Simulation summary

C15H10O2 (P-1), at 0.5 GPa by r2SCAN+D3(BJ) => atomic volume 8.9 Å^3/atom; vs experiment: C15H10O2 (P-1) at ambient pressure: volume 9.78 Å³/atom (296 K, diffraction)